DFT results

1. Mg3Sb2 [P-3m1]: PBEsol C44 17.16 GPa, Poisson's ratio ν_H in the Hill approximation 0.314, isotropic aggregate V_P 4.179 km s⁻¹, aggregate shear-wave velocity V_S 2.175 km s⁻¹, Debye temperature from elastic constants 245.2 K [measured: longitudinal speed of sound 3.794 km/s (polycrystal, resonant ultrasound spectroscopy), transverse speed of sound 1.984 km/s (polycrystal, resonant ultrasound spectroscopy), Debye temperature 241 K (single crystal, calorimetric, T^3 term of low-temperature heat capacity)]
2. Hg2Zn2S3Se [P3m1]: Stillinger-Weber (force field) volume per atom 23.3 A^3/atom
3. Ge2N2O [Imm2], +3% uniaxial strain along [010], other dimensions held: HSE06@PBE computed bandgap 3.53 eV
4. LuBiAl2O6 [Fm-3m], at 9 GPa: PBEsol volume per atom 9.7 A^3/atom
5. InAl3N4 [Cm], -0.5% uniaxial strain along [001]: PBE+D3(BJ) (remark: doubtful) direction-averaged hole mass m_h (harmonic mean) 0.852 m₀
6. CoPt3Ge4 [Pm], +0.75% biaxial strain in the (001) plane: PBE (remark: doubtful: the average over energy may be far from the value at the Fermi level itself, and can even change the other way) N(E) within ~0.2 eV of E_F 0.365 states/eV per atom
7. β-Zn2P2O7 [C2/m]: PBE mean distance d_avg of the 4 nearest atoms from the P site 1.550 Å
8. In5PAs4 [I-4m2]: AM05 (remark: doubtful: it includes the strain energy of another functional's geometry) heat of formation -0.22 eV per atom
9. Cd2SeTe [P-4m2]: r2SCAN arithmetic mean of the Voigt and Reuss shear moduli 14.54 GPa, aggregate Young's modulus Y (VRH) 39.45 GPa, relative energy vs. the P3m1 polymorph -5.96 meV/atom, Poisson's ratio ν_H in the Hill approximation 0.356, isotropic aggregate V_P 3.412 km s⁻¹
10. LuTaO4 [R-3m]: r2SCAN lowest zone-centre optic mode frequency (negative when imaginary) -55.03 cm-1
11. Pb2TiSnO6 [Amm2]: PBEsol average electron effective mass 0.35 m₀
12. MnP-type FeP [Pnma], -1% biaxial strain in the (010) plane: PBEsol magnetization M 0.00 μB per atom
13. Cd4HgS5 [P3m1]: PET-OMAD-S (machine-learned potential) compression modulus 60 GPa
14. SrPb2V6O18 [R3m]: PBE+U magnetization M 0.00 μB per atom
15. Al4Se3S [P3m1], +1.6% biaxial strain in the (0001) plane: PBE+D3(BJ) volume per atom 24.3 A^3/atom
16. B1 ZrN, +4.5% biaxial strain in the (110) plane, other dimensions held: r2SCAN lowest zone-centre optic mode frequency (negative when imaginary) 367.7 cm-1